DFT results

SnHfO3 in R-3
functional: hybrid DFT (HSE06)
calculated band-gap energy: 3.02 eV

VTaSe<sub>4</sub> in Cmmm, #65, uniaxial strain ∥ [001]: +1.5%
functional: DFT (PBE)
unit cell dimension a: 8.620 Å
lattice parameter b: 8.828 Å
c: 3.625 Å
crystallographic density D<sub>x</sub>: 6.595 g cm⁻³
mean nearest-neighbor separation: 2.521 Å
min. V–1NN distance: 2.482 Å

hexagonal close-packed Pd, +2% (10-10) biaxial strain, out-of-plane dimension fixed
functional: rev-vdW-DF2
remark: doubtful
average band velocity magnitude at E<sub>F</sub>: 2.361 10⁵ m/s

Sc<sub>5</sub>InN<sub>6</sub> in C2/m, #12
functional: PET-MAD-S 1.6 (machine-learned potential)
volume: 11.5 Å³/atom

HfSSe in C2/m, #12
functional: PBE+D3(BJ)
remark: doubtful
unit cell dimension a: 13.39 Å

Pb<sub>4</sub>SnSe<sub>5</sub> in I4/mmm, #139, +1.2% isotropic strain within the (001) plane
functional: DFT (PBE)
E<sub>strain</sub>: 3.249 meV/atom
mean in-plane stress σ<sub>∥</sub> (positive = tensile): 1.401 GPa

InBSb<sub>2</sub> in R3m, #160
functional: DFT (LDA)
DOS within ~0.2 eV of E<sub>F</sub>: 0.208 states/eV per atom
average band velocity magnitude at E<sub>F</sub>: 4.739 10⁵ m/s

Ni<sub>3</sub>Cu<sub>3</sub>Sn<sub>2</sub> in R-3m, #166, P = 4 GPa
functional: AM05
DOS within ~0.2 eV of E<sub>F</sub>: 0.416 states/eV per atom

ordered Ge<sub>0.5</sub>Si<sub>0.5</sub>O<sub>2</sub> in C2, #5, +1.6% isotropic strain within the (001) plane
functional: GLLB-SC
electron effective mass m*: 0.65 m₀

Cs<sub>2</sub>InYBr<sub>6</sub> in Fm-3m, #225
functional: DFT (PBE)
wavenumber of the lowest-lying optical phonon at the Brillouin zone centre (negative if imaginary): -31.68 cm-1

NbWS4 in P-6m2, -1% biaxial strain in the (0001) plane
functional: PBE+D3(BJ)
wavenumber of the lowest-lying optical phonon at the Brillouin zone centre (negative if imaginary): 28.98 cm-1

ordered W<sub>0.5</sub>Mo<sub>0.5</sub>N in Pmm2, #25, applied [001]–[100] shear of +4.5%
functional: DFT (LDA)
calculated band-gap energy: 0.00 eV

BaSi<sub>2</sub> in I4/mmm, #139
functional: DFT (PBE)
crystallographic density D<sub>x</sub>: 4.445 g cm⁻³
mean nearest-neighbor separation: 2.868 Å
unit cell dimension a: 3.523 Å
c: 11.65 Å
smallest separation between any barium atom and another atom: 3.338 Å
experiment: BaSi2 (orthorhombic BaSi2 type, Pnma): density = 3.68 g/cm³

BaAg<sub>2</sub>PAs in I4mm, #107, fixed BaCu<sub>2</sub>PAs cell
functional: DFT (PBEsol)
calculated band-gap energy: 0.00 eV

NbRu in R-3m
functional: SevenNet-l3i5 (machine-learned potential)
volume: 16.3 Å³/atom
experiment: NbRu (P4/mmm): volume = 15.21 Å³/atom (diffraction)

SnSiS2Se2 in P2/m, on the lattice of SnGeS2Se2
functional: rev-vdW-DF2
remark: doubtful: the gap is so narrow that the bands may be crossed or inverted
calculated smallest direct gap: 0.653 eV

CdPSe3 in R-3, -1% biaxial strain in the (0001) plane
functional: r²SCAN+D3(BJ)
unit cell dimension a: 6.452 Å
c: 20.26 Å
crystallographic density D<sub>x</sub>: 5.187 g cm⁻³
mean nearest-neighbor separation: 2.307 Å
min. Cd–1NN distance: 2.801 Å
maximum first-shell Cd–neighbour separation r<sub>max</sub>: 2.845 Å
experiment: unstrained CdPSe3 (rhombohedral, R-3): a = 6.512 Å, density = 5.03 g/cm³ (experimental)

KNaMg<sub>2</sub>As<sub>2</sub> in P4mm, #99, -1.5% isotropic strain within the (100) plane
functional: DFT (PBE)
remark: doubtful
directionally averaged hole effective mass (harmonic mean): 0.299 m₀

LaCuOTe in P4/nmm
functional: DFT (PBEsol)
wavenumber of the lowest-lying optical phonon at the Brillouin zone centre (negative if imaginary): 23.79 cm-1

MgAl<sub>2</sub>H<sub>8</sub>, nanosheet, strained +0.5% along both in-plane axes
functional: DFT (PBEsol)
calculated smallest direct gap: 4.564 eV

Cd<sub>2</sub>ZnS<sub>2</sub>Se in P3m1, #156, uniaxial strain ∥ [11-20]: +2.4%
functional: HSE06@PBE
calculated smallest direct gap: 1.843 eV

LaLuAl<sub>2</sub>O<sub>6</sub> in P-3m1, #164, P = 6 GPa
functional: PET-OMat-S+D3(BJ) (machine-learned potential)
volume: 11.9 Å³/atom

ordered CdSe<sub>0.5</sub>S<sub>0.5</sub> in Pmn2<sub>1</sub>, #31
functional: DFT (PBE)
unit cell dimension a: 4.288 Å
lattice parameter b: 8.589 Å
c: 6.057 Å
crystallographic density D<sub>x</sub>: 5.000 g cm⁻³
mean nearest-neighbor separation: 2.598 Å
min. Se–1NN distance: 2.671 Å

CsCl-type IrAl
functional: PET-OMat-S (machine-learned potential)
volume: 13.7 Å³/atom

L10 NiFe in P4/mmm, #123
functional: DFT (PBE)
unit cell dimension a: 2.516 Å
c: 3.573 Å
crystallographic density D<sub>x</sub>: 8.410 g cm⁻³
mean nearest-neighbor separation: 2.516 Å
min. Fe–1NN distance: 2.516 Å
maximum first-shell Fe–neighbour separation r<sub>max</sub>: 2.521 Å
experiment: a = 2.533, c = 3.582 Å (tetrataenite, tetraauricupride type, primitive tetragonal cell, Z=1); NiFe (tetrataenite, P4/mmm): density = 8.28 g/cm³

VTaO4 in P-4m2, at 3 GPa
functional: DFT (PBEsol)
unit cell dimension a: 3.417 Å
c: 4.966 Å
crystallographic density D<sub>x</sub>: 8.472 g cm⁻³
mean nearest-neighbor separation: 1.986 Å
average nearest-neighbor distance at the 4-coordinate V site: 1.998 Å

CuAu-ordered GaSb<sub>0.5</sub>As<sub>0.5</sub>, -1.6% isotropic strain within the (100) plane
functional: optB88-vdW
calculated band-gap energy: 0.00 eV
experiment: unstrained GaSb0.5As0.5 (alloy, F-43m): band gap = 0.81 eV

Ga<sub>3</sub>SbN<sub>4</sub> in P-43m, #215
functional: RPBE
DOS within ~0.2 eV of E<sub>F</sub>: 0.251 states/eV per atom

La<sub>2</sub>RuAlO<sub>6</sub> in Fm-3m, #225
functional: DFT (LDA)
volume: 11.1 Å³/atom

CdSn<sub>3</sub>O<sub>4</sub> in Cm, #8
functional: DFT (LDA)
electron effective mass m*: 0.35 m₀

ordered ZnSe<sub>0.5</sub>Te<sub>0.5</sub> in P3m1, #156
functional: PBE+D3(BJ)
electron effective mass m*: 0.10 m₀

Zn<sub>3</sub>S<sub>2</sub>Se in P3m1, #156
functional: DFT (PBEsol)
ε<sub>s</sub>: 9.5